Crystal; Symmetry; System; experimental value; Theory; Remark; Static permittivity
monoclinic CaSr4Se3S2; Cm; -; -; r2SCAN; -; 11.9
hexagonal rubidium scandium oxide (RbScO2); P6_3/mmc; -1% uniaxial strain parallel to [1-100]; -; r2SCAN; -; 16.3
Sr2GeO4; Ama2; -2% biaxial strain in the (010) plane; -; PBEsol; -; 12.2
monoclinic Na2LuScSeS3; Pm; -; -; r2SCAN; -; 13.8
alpha-PbO2-type SnO2; Pbcn; +0.8% biaxial strain in the (001) plane; unstrained SnO2 (P42/mnm): static permittivity = 9 (ceramic); PBEsol; doubtful; 13.2
rhombohedral CdZn3SeTe3; R3m; at 4 gigapascals; -; r2SCAN; -; 9.6
tetragonal Rb2CaCl2I2; I4/mmm; ε_biax = +2% in the (001) plane; -; PBEsol; -; 9.3
orthorhombic zirconium tin oxide (ZrSnO4); Cmmm; -; -; r2SCAN+D3(BJ)-ATM; -; 18.2
tetragonal barium hafnium oxide (Ba4Hf3O10); I4/mmm; -; -; PBEsol; doubtful: two programs disagree under PBEsol; 38.7
NaCl-type strontia; -; ε_biax = -2.4% in the (110) plane; unstrained SrO (Fm-3m): static permittivity = 13; PBEsol; -; 18.0
rhombohedral KAlSbH; R3m; -; -; PBEsol; -; 10.2
tetragonal NaInSiO4; I-4; -; -; r2SCAN; -; 5.6
BaCu2HfS4; I222; -; -; r2SCAN; -; 13.0
BeZn3Te4; R3m; +4.5% shear strain between [1-100] and [0001]; -; PBEsol; -; 10.8
tetragonal barium strontium calcium telluride (Ba2SrCaTe4); I4/mmm; -; -; r2SCAN; -; 15.0
monoclinic K3PSe3S; Cm; -; -; r2SCAN; -; 8.3
monoclinic Cs3KAu2AsP; Pm; ε_biax = +2% in the (001) plane; -; PBEsol; doubtful; 15.8
trigonal HfSi4C5; P3m1; -; -; r2SCAN; -; 12.8
monoclinic indium gallium aluminum nitride (InGaAl4N6); Cm; -; -; r2SCAN; -; 9.1
hexagonal BaZnOSe; P6_3mc; -; -; PBEsol; -; 12.0
tetragonal AgPN2; I-42d; -; -; BLYP; -; 12.7
rhombohedral MgCd3SSe3; R3m; -; -; PBEsol; doubtful; 9.8
Rb2BaSrI6; R3; -; -; r2SCAN; -; 5.8
rhombohedral NaLuSb2O6; R3; lattice parameters set to NaLuBi2O6 values; -; r2SCAN+D3(BJ)-ATM; -; 16.7
orthorhombic beryllium cadmium oxide (BeCdO2); Pmn2_1; -; -; N12; -; 11.8
rhombohedral Li3MoO3F3; R3; (0001)-plane biaxial strain: +2%, cell clamped out of plane; -; PBEsol; -; 12.1
cubic CuBC4N4 (copper(I) tetracyanoborate); P-43m; -; -; PBEsol; -; 3.4
cubic sodium calcium arsenide (NaCaAs); F-43m; -; -; r2SCAN; -; 9.5
β-NaFeO2-type magnesium silicon nitride; -; ε_biax = -0.8% in the (001) plane; unstrained MgSiN2 (Pna21): static permittivity = 9.5 (powder); PBEsol; -; 8.6
rhombohedral lithium iridium selenide (LiIrSe2); R-3m; -; -; r2SCAN; doubtful: two programs disagree under PBEsol; 38.8
trigonal SrMg2SbBi; P3m1; -; -; PBEsol; doubtful; 17.2
orthorhombic K2MgH3F; Immm; at 4.5 gigapascals; -; r2SCAN; -; 5.9